In the lab, BaF2 (Fm-3m) shows a highest zone-centre phonon of 240.9 cm⁻¹ (fluorite, single crystal, 300 K, Raman spectroscopy). At the DFT (PBE) level, cubic barium difluoride in Fm-3m (remark: without LO-TO splitting) shows a maximum zone-center phonon frequency (no LO-TO splitting) of 230 cm-1.
According to r2SCAN meta-GGA, an atomically thin sheet of Se4SnZr (+3% biaxial strain in its plane) (remark: without LO-TO splitting) has a maximum zone-center phonon frequency (no LO-TO splitting) of 241 cm-1.
According to MACE-MPA-0 (machine-learned potential), Pb4SSeTe2 in P2/m (remark: without LO-TO splitting) has a maximum zone-center phonon frequency (no LO-TO splitting) of 150 cm-1.
As measured, unstrained GaN (F-43m) has a highest zone-centre phonon of 552 cm⁻¹. According to DFT (PBE), zinc-blende GaN in F-43m (+0.75% uniaxial strain along [001]) (remark: without LO-TO splitting) has a maximum zone-center phonon frequency (no LO-TO splitting) of 513 cm-1.
According to DFT (PBE), Al2Ru in I4/mmm (-1% biaxial strain in the (001) plane) (remark: without LO-TO splitting) has a maximum zone-center phonon frequency (no LO-TO splitting) of 441 cm-1.
At the MACE-MPA-0 (machine-learned potential) level, HgS2Zn in R-3m (remark: without LO-TO splitting) shows a maximum zone-center phonon frequency (no LO-TO splitting) of 245 cm-1.
According to PET-OMat-S (machine-learned potential), Cu3Rh in Cmme (remark: without LO-TO splitting) has a maximum zone-center phonon frequency (no LO-TO splitting) of 248 cm-1.
According to SevenNet-0 (machine-learned potential), CTaZr2 in P63/mmc (remark: without LO-TO splitting) has a maximum zone-center phonon frequency (no LO-TO splitting) of 554 cm-1.
At the PET-OMat-S (machine-learned potential) level, As2CuK4 in R-3m (remark: without LO-TO splitting) shows a maximum zone-center phonon frequency (no LO-TO splitting) of 308 cm-1.
According to EAM (force field), CuMg in Pm-3m (+1.5% shear strain between [001] and [110]) (remark: without LO-TO splitting) has a maximum zone-center phonon frequency (no LO-TO splitting) of 270 cm-1.
According to DFT (PBEsol), HfO4Te in Cmmm (remark: without LO-TO splitting) has a maximum zone-center phonon frequency (no LO-TO splitting) of 701 cm-1.
According to PET-OMat-S (machine-learned potential), layered rock-salt sodium indate (on the lattice of CuInO2) (remark: without LO-TO splitting) has a maximum zone-center phonon frequency (no LO-TO splitting) of 728 cm-1.
According to r2SCAN meta-GGA, MgZn4O5 in C2/m (-1.5% biaxial strain in the (001) plane, other dimensions held) (remark: without LO-TO splitting) has a maximum zone-center phonon frequency (no LO-TO splitting) of 547 cm-1.
According to DFT-LDA, CdSeSnTe in P4mm (remark: without LO-TO splitting) has a maximum zone-center phonon frequency (no LO-TO splitting) of 132 cm-1.
At the MACE-MPA-0+D3(BJ) (machine-learned potential) level, BaSrHf2O6 in R3m (remark: without LO-TO splitting) shows a maximum zone-center phonon frequency (no LO-TO splitting) of 815 cm-1.
According to DFT (PBEsol), HfZr in P-6m2 (remark: without LO-TO splitting) has a maximum zone-center phonon frequency (no LO-TO splitting) of 135 cm-1.
According to DFT-LDA, Si5Sn in P3m1 (remark: without LO-TO splitting) has a maximum zone-center phonon frequency (no LO-TO splitting) of 495 cm-1.
According to DFT (PBE), titanium disilicide in Fm-3m (remark: without LO-TO splitting) has a maximum zone-center phonon frequency (no LO-TO splitting) of 293 cm-1.
According to MACE-MPA-0 (machine-learned potential), KLaO6Zr2 in P4/mmm (on the lattice of KLaTi2O6) (remark: without LO-TO splitting) has a maximum zone-center phonon frequency (no LO-TO splitting) of 1026 cm-1.
According to TPSS, Bi3La in Pm-3m (remark: without LO-TO splitting) has a maximum zone-center phonon frequency (no LO-TO splitting) of 102 cm-1.
According to PET-OMat-S (machine-learned potential), Co3Cu3Sn2 in R-3m (remark: without LO-TO splitting) has a maximum zone-center phonon frequency (no LO-TO splitting) of 224 cm-1.
At the MACE-MPA-0 (machine-learned potential) level, HfO10Zr4 in R-3m (remark: without LO-TO splitting) shows a maximum zone-center phonon frequency (no LO-TO splitting) of 631 cm-1.
According to DFT (PBEsol), In2Na in I4/mmm (remark: without LO-TO splitting) has a maximum zone-center phonon frequency (no LO-TO splitting) of 151 cm-1.
According to bond-order (force field), CdTe2Zn in P-4m2 (+1.2% biaxial strain in the (001) plane) (remark: without LO-TO splitting) has a maximum zone-center phonon frequency (no LO-TO splitting) of 234 cm-1.